First-principles data

[DFT (PBEsol)] ScInN2 [P3m1]: a-axis length = 3.530 Å, cell length c = 5.447 Å, density ρ = 5.305 g/cm3, nearest-neighbor distance averaged over all atoms = 2.107 Å, shortest In nearest-neighbour distance = 2.145 Å, distance from indium to the furthest atom in its first coordination sphere = 2.174 Å
[DFT (PBEsol)] greenockite (cadmium sulfide): a-axis length = 4.130 Å, cell length c = 6.721 Å, density ρ = 4.833 g/cm3, nearest-neighbor distance averaged over all atoms = 2.525 Å, shortest Cd nearest-neighbor distance = 2.525 Å; vs experiment: a = 4.136, c = 6.714 Å (hexagonal, 300 K), density = 4.84 g/cm³ (300 K)
[DFT (PBEsol)] WC-type molybdenum phosphide, at 4 GPa: a-axis length = 3.185 Å, cell length c = 3.163 Å, density ρ = 7.584 g/cm3, nearest-neighbor distance averaged over all atoms = 2.425 Å, shortest Mo nearest-neighbour distance = 2.425 Å, distance from molybdenum to the furthest atom in its first coordination sphere = 2.425 Å; vs experiment: MoP (WC-type hexagonal, P-6m2) at ambient pressure: a = 3.226 Å (single crystal, 300 K, single-crystal X-ray diffraction); MoP (hexagonal, P-6m2) at ambient pressure: density = 7.34 g/cm³ (298 K)
[DFT (PBEsol)] rock-salt lithium chloride [Fm-3m, no. 225]: a-axis length = 5.061 Å, density ρ = 2.172 g/cm3, nearest-neighbor distance averaged over all atoms = 2.530 Å, mean bond length at the Li site for 6-fold coordination = 2.530 Å; vs experiment: a = 5.14 Å (rock-salt, 323 K, salt in PDMS foam, dry N2, partly dehydrated, in situ XRD), density = 2.07 g/cm³ (theoretical density)
[DFT (PBEsol)] SiGe [P3m1]: a-axis length = 3.920 Å, cell length c = 9.585 Å, density ρ = 3.933 g/cm3, nearest-neighbor distance averaged over all atoms = 2.380 Å
[r2SCAN meta-GGA] calcium carbide-I [I4/mmm, no. 139]: a-axis length = 3.872 Å, cell length c = 6.406 Å, density ρ = 2.216 g/cm3, nearest-neighbor distance averaged over all atoms = 1.695 Å, shortest Ca nearest-neighbour distance = 2.576 Å, distance from calcium to the furthest atom in its first coordination sphere = 2.809 Å; vs experiment: a = 3.87, c = 6.37 Å (C11 tetragonal), density = 2.22 g/cm³ (tetragonal, 298 K)
[DFT (PBEsol)] rhombohedral ordered Ga0.5Al0.5N [R-3m, no. 166], +0.8% uniaxial strain along [0001]: a-axis length = 2.922 Å, cell length c = 14.44 Å, density ρ = 5.820 g/cm3, nearest-neighbor distance averaged over all atoms = 2.058 Å, shortest N nearest-neighbour distance = 2.043 Å, distance from nitrogen to the furthest atom in its first coordination sphere = 2.102 Å
[DFT (PBEsol)] wurtzite InN [P63mc], +3.6% biaxial strain in the (0001) plane: a-axis length = 3.658 Å, cell length c = 5.531 Å, density ρ = 6.674 g/cm3, nearest-neighbor distance averaged over all atoms = 2.177 Å, shortest In nearest-neighbour distance = 2.177 Å, distance from indium to the furthest atom in its first coordination sphere = 2.193 Å; vs experiment: unstrained InN (hexagonal, P63mc): a = 3.54, c = 5.704 Å, density = 6.88 g/cm³ (298 K)
[DFT (PBEsol)] tetragonal ordered Sc0.5Al0.5N [P4/mmm, no. 123]: a-axis length = 3.034 Å, cell length c = 4.311 Å, density ρ = 4.183 g/cm3, nearest-neighbor distance averaged over all atoms = 2.145 Å, shortest Al nearest-neighbour distance = 2.145 Å, distance from aluminum to the furthest atom in its first coordination sphere = 2.155 Å
[DFT (PBEsol)] PbTiO3 [P4mm], +0.75% biaxial strain in the (001) plane: a-axis length = 3.900 Å, cell length c = 4.101 Å, density ρ = 8.066 g/cm3, nearest-neighbor distance averaged over all atoms = 2.006 Å, shortest Ti nearest-neighbour distance = 1.779 Å, distance from titanium to the furthest atom in its first coordination sphere = 1.973 Å; vs experiment: unstrained PbTiO3 (P4mm): density = 7.9 g/cm³ (single crystal); unstrained PbTiO3 (tetragonal perovskite, P4mm): a = 3.904, c = 4.15 Å (298 K)
[DFT (PBEsol)] trigonal SrGaSnH [P3m1, no. 156], +1.6% biaxial strain in the (0001) plane: a-axis length = 4.493 Å, cell length c = 4.960 Å, density ρ = 5.305 g/cm3, nearest-neighbor distance averaged over all atoms = 2.191 Å, shortest Ga nearest-neighbour distance = 1.730 Å, distance from gallium to the furthest atom in its first coordination sphere = 1.730 Å; vs experiment: unstrained SrGaSnH (P3m1): a = 4.483, c = 5.191 Å (diffraction)
[DFT (PBEsol)] fluorite calcium fluoride, at 8 GPa: a-axis length = 5.287 Å, density ρ = 3.509 g/cm3, nearest-neighbor distance averaged over all atoms = 2.289 Å, shortest Ca nearest-neighbour distance = 2.289 Å, distance from calcium to the furthest atom in its first coordination sphere = 2.289 Å, relative volume change = -7.436 %; vs experiment: CaF2 (Fm-3m) at ambient pressure: a = 5.463 Å (298 K, diffraction); CaF2 (fluorite, Fm-3m) at ambient pressure: density = 3.2 g/cm³ (colorless)
[DFT (PBEsol)] hexagonal lanthanum oxide, -1% uniaxial strain along [11-20]: a-axis length = 3.913 Å, cell length c = 6.053 Å, density ρ = 6.797 g/cm3, nearest-neighbor distance averaged over all atoms = 2.411 Å, shortest O nearest-neighbour distance = 2.344 Å, distance from oxygen to the furthest atom in its first coordination sphere = 2.735 Å; vs experiment: unstrained La2O3 (P-3m1): density = 6.51 g/cm³ (theoretical full density); unstrained La2O3 (hexagonal A-type, P-3m1): a = 3.938, c = 6.128 Å
[DFT (PBEsol)] fluorite-type AuGa2: a-axis length = 6.085 Å, density ρ = 9.915 g/cm3, nearest-neighbor distance averaged over all atoms = 2.635 Å, shortest Au nearest-neighbour distance = 2.635 Å, distance from gold to the furthest atom in its first coordination sphere = 2.635 Å; vs experiment: a = 6.075 Å (fluorite type)
[r2SCAN meta-GGA] LaAuGe [P63mc], at 1.5 GPa: a-axis length = 4.475 Å, cell length c = 8.129 Å, density ρ = 9.622 g/cm3, nearest-neighbor distance averaged over all atoms = 2.791 Å, shortest Ge nearest-neighbour distance = 2.599 Å, distance from germanium to the furthest atom in its first coordination sphere = 2.599 Å; vs experiment: LaAuGe (P63mc) at ambient pressure: a = 4.462, c = 8.161 Å (diffraction)
[DFT (PBEsol)] B1 lanthanum antimonide: a-axis length = 6.453 Å, density ρ = 6.444 g/cm3, nearest-neighbor distance averaged over all atoms = 3.226 Å, shortest La nearest-neighbour distance = 3.226 Å, distance from lanthanum to the furthest atom in its first coordination sphere = 3.226 Å; vs experiment: a = 6.475 Å (NaCl type)